copper monobromide-IV ((001)-plane biaxial strain: +1.5%) was studied in PET-OMat-S+D3(BJ) (machine-learned potential), where its strain-induced change in total energy equals 1.507 meV per atom and its mean in-plane stress (negative in compression) equals 0.746 GPa.
Within HSE06@PBE, TlTaO4 (Cmc2_1) is found to have a calculated minimum direct energy gap of 2.095 eV.
Within r2SCAN, tetragonal tungsten monoboride is found to have an a of 3.132 angstrom, a c lattice constant of 16.91 angstrom, a ρ of 15.59 g/cm^3, a mean nearest-neighbour (NN) spacing of 2.104 angstrom, a shortest bond length from B to its first coordination sphere of 1.889 angstrom and a maximum first-shell bond length around boron of 1.889 angstrom. As measured, WB (I41/amd) has a = 3.115, c = 16.93 Å (diffraction) and a density of 16 g/cm³ (δ, tetragonal).
1T-titanium(IV) selenide (P-3m1) ((0001)-plane biaxial strain: +2%) was studied in r²SCAN+D3(BJ) (remark: without LO-TO splitting), where its highest-frequency Γ mode without LO–TO splitting equals 297 cm^-1.
Within TPSS, SrCaHf2O6 (P4/mmm) (remark: doubtful: it includes the strain energy of another functional's geometry) is found to have an E_f of -3.4 eV atom⁻¹.
InAl4P5 (R3m) (under uniaxial strain of -3% in the [0001] direction, other dimensions fixed) was studied in SCAN, where its calculated electronic band gap equals 1.4 eV.
LaYNi2S6 (P4/mmm) was studied in r2SCAN, where its D(E) averaged from about 0.2 eV below to about 0.2 eV above EF equals 0.494 states/eV per atom.
cubic rubidium tribromoplumbate was studied in PBEsol, where its E_f equals -1.3 eV atom⁻¹.
Within rev-vdW-DF2, SnReS2Se2 (P3m1) is found to have a D(E) averaged from about 0.2 eV below to about 0.2 eV above EF of 0.438 states/eV per atom, a spin polarization near the Fermi level of 46.64 % and a maximum spin magnetic moment on a single atom of 0.815 μ_B.
SnSiGe2 (R-3m) (+2.25% biaxial strain in the (0001) plane, other dimensions held) was studied in TPSS, where its D(E) averaged from about 0.2 eV below to about 0.2 eV above EF equals 0.152 states/eV per atom.
A 2D slab of boron monophosphide (BP) was studied in PBE+D3(BJ), where its E_f equals 0.1 eV atom⁻¹.
Al7PAs6 (R3) was studied in PBEsol, where its harmonic average of the effective mass of holes over crystal directions equals 0.251 m₀, its G_VRH equals 40.38 GPa, its polycrystalline Young's modulus (Hill) equals 102.5 GPa, its C11 equals 135.9 GPa and its C12 equals 47.67 GPa.
LuIn2Al (P4/mmm) was studied in PET-MAD-S 1.6 (machine-learned potential), where its E_f equals -0.4 eV atom⁻¹.
Within PBE, SnWS5 (C2) (+4.5% [010]/[100] shear strain) (remark: doubtful: the cells may differ in a second way, such as a distortion that only some of them made, so their differences needn't come from the stated change) is found to have an electron effective mass m* of 0.64 m₀.
E-phase TiNiSi was studied in PBEsol, where its average volume per atom equals 13 Å³/atom. Experimentally, it has a volume of 13.19 Å³/atom (diffraction).
Gd2Au2GaAs (P-6m2) was studied in SevenNet-0 (machine-learned potential), where its average volume per atom equals 22 Å³/atom.
Within GLLB-SC, hexagonal lithium iodide ((0001)-plane biaxial strain: -0.75%) is found to have a calculated minimum direct energy gap of 7.393 eV. As measured, LiI (P63mc) has an optical gap of 6.12 eV (film, exciton spectrum).
BaTe2 (I4/mcm) (+2% biaxial strain in the (001) plane) was studied in PBEsol, where its electron effective mass m* equals 0.34 m₀.
SnSi3O8 (C2/m) (+1% (100) biaxial strain, out-of-plane dimension fixed) was studied in r2SCAN, where its harmonic average of the effective mass of holes over crystal directions equals 1.347 m₀, its strain-induced change in total energy equals 3.535 meV per atom and its mean in-plane stress (negative in compression) equals 6.992 GPa.
Within PBE, lead scandium tantalum oxide (Pb2ScTaO6) (P4/mmm) (keeping the Ba2ScTaO6 lattice) is found to have a calculated electronic band gap of 2.2 eV.
CaTiS3 (P4mm) was studied in PBE, where its a equals 4.627 angstrom, its c lattice constant equals 5.626 angstrom, its ρ equals 2.539 g/cm^3 and its mean nearest-neighbour (NN) spacing equals 2.399 angstrom.
Within WC, NbMoCu6 (P-6m2) is found to have a D(E) averaged from about 0.2 eV below to about 0.2 eV above EF of 0.893 states/eV per atom.
A 2D slab of Pb2SSe was studied in r2SCAN, where its VBM depth below vacuum equals 4.4 eV.
Within PBE, Sr2TiNbO6 (P4/mmm) ((001)-plane biaxial strain: +3%) is found to have an average volume per atom of 13 Å³/atom.